DFT results

Q: What does HSE06 give for PbZn4S4Te in R3m (remark: doubtful)?
A: The computed energy gap is 0.20 eV.

Q: What does PBEsol give for ordered Sc0.5Al0.5N in I41/amd (-3% biaxial strain in the (110) plane) (remark: doubtful)?
A: The mean electronic dielectric constant ε_∞ is 8.090 and the n_avg (long-wavelength limit, mean over directions) is 2.844.

Task: estimate the HSE06 result for BaRhIrSi2 in I-4m2.
Answer: computed energy gap 0.00 eV

Task: estimate the PBEsol result for HgMg4STe4 in R3m.
Answer: E_form -0.76 eV per atom

Task: estimate the WC result for MgNi2Al in P4/mmm (+1.5% uniaxial strain along [110]).
Answer: computed energy gap 0.00 eV

Task: estimate the r2SCAN result for Ag3Pt5 in Amm2 (remark: without LO-TO splitting).
Answer: top zone-centre optical mode 198 1/cm

Q: What does LAK give for WPd3In2 in P4/mmm (remark: doubtful: it includes the strain energy of another functional's geometry)?
A: The E_form is -0.07 eV per atom.

Q: What does HSE06 give for LiFeF6 in R-3?
A: The computed energy gap is 4.02 eV.

Task: estimate the GFN1-xTB (tight binding) result for Sn4Si3C in P3m1 (+0.75% biaxial strain in the (0001) plane).
Answer: strain energy per atom 0.552 meV per atom and avg. in-plane stress (+ = tension) 0.602 GPa

Q: What does HISS give for TiCrN in P4/nmm?
A: The frequency of the lowest Γ-point optical mode (negative values denote imaginary frequencies) is 193.9 1/cm.

Q: What does PBEsol give for Ti3TaN in Pm-3m?
A: The computed energy gap is 0.00 eV.

Task: estimate the r2SCAN+D3(BJ)+SOC result for ScPd2Zn3 in P4mm.
Answer: computed energy gap 0.00 eV

Task: estimate the MACE-MPA-0 (machine-learned potential) result for barium nickel trioxide (BaNiO3) in P63mc (+0.8% uniaxial strain along [1-100]).
Answer: strain energy per atom 0.394 meV per atom and uniaxial stress σ (positive in tension) 1.221 GPa

Task: estimate the HSE06 result for Sc6CuAuIn4 in I4/mmm (+3% biaxial strain in the (001) plane).
Answer: computed energy gap 0.00 eV

Q: What does PET-OMAD-S (machine-learned potential) give for CaGaAlS4 in P4/nbm (remark: without LO-TO splitting)?
A: The top zone-centre optical mode is 480 1/cm.

Q: What does r2SCAN give for La3BiO6 in R-3?
A: The lattice parameter a is 10.25 Å, the c-axis lattice parameter is 11.95 Å, the ρ_calc is 6.609 g cm⁻³, the mean nearest-neighbour distance is 2.376 Å and the average distance between Bi and its 6 nearest neighbours is 2.386 Å.

Q: What does PBEsol give for AgGaSnO4 in I-4 (remark: without LO-TO splitting)?
A: The top zone-centre optical mode is 735 1/cm.

Task: estimate the MACE-MPA-0 (machine-learned potential) result for PtRhCu6 in P4/mmm.
Answer: E_form -0.06 eV per atom

Task: estimate the r2SCAN+D3(BJ) result for ordered PtS1.5Te0.5 in P3m1 (+1.5% biaxial strain in the (0001) plane) (remark: without LO-TO splitting).
Answer: top zone-centre optical mode 324 1/cm

Q: What does r2SCAN give for Hf4N in Pm-3m?
A: The average volume per atom is 18.1 A^3/atom.

Task: estimate the LDA result for La2RhPd in P4/mmm.
Answer: electronic density of states near the Fermi level (within about 0.2 eV) 0.592 states/eV per atom

Task: estimate the HISS result for 1T-platinum ditelluride (remark: without LO-TO splitting).
Answer: top zone-centre optical mode 186 1/cm

Measurements on CaO (Fm-3m) find a volume of 13.97 Å³/atom (293 K, diffraction).
Task: estimate the PET-OMAD-S (machine-learned potential) result for burnt lime (CaO) in F-43m.
Answer: average volume per atom 17.4 A^3/atom

Q: What does PBEsol give for MnAgGa in P63/mmc (on the lattice of MnCuGa) (remark: without LO-TO splitting)?
A: The top zone-centre optical mode is 314 1/cm.

Task: estimate the r2SCAN+D3(BJ) result for SiGe3S6Se2 in P1.
Answer: average distance between Ge and its 4 nearest neighbours 2.260 Å

Q: What does HSE06 give for MgAg2SiS4 in I-42m?
A: The computed min. direct gap is 2.764 eV.

Task: estimate the AM05 result for tribarium silicate (Ba3SiO5) in P-43m (remark: doubtful: it includes the strain energy of another functional's geometry).
Answer: E_form -2.88 eV per atom

Task: estimate the PET-OMat-S (machine-learned potential) result for Sc3GaO in Pm-3m.
Answer: average volume per atom 16.6 A^3/atom

Q: What does HISS give for AuIn3As2Te2 in P-4m2 (at 8 GPa)?
A: The computed min. direct gap is 0.696 eV.

In the lab, Mg0.5Zn0.5O (alloy, P63mc) shows a band gap of 4.5 eV (film).
Q: What does M11 give for ordered Mg0.5Zn0.5O in Pmmn (at 8 GPa)?
A: The computed energy gap is 11.12 eV.

Experimentally, TiCo3 (Pm-3m) has a volume of 11.38 Å³/atom (diffraction).
Task: estimate the rSCAN result for L12 TiCo3 in Pm-3m (remark: doubtful).
Answer: average volume per atom 11.5 A^3/atom

Q: What does PBEsol give for CrCu8 in I4/mmm?
A: The E_form is 0.12 eV per atom.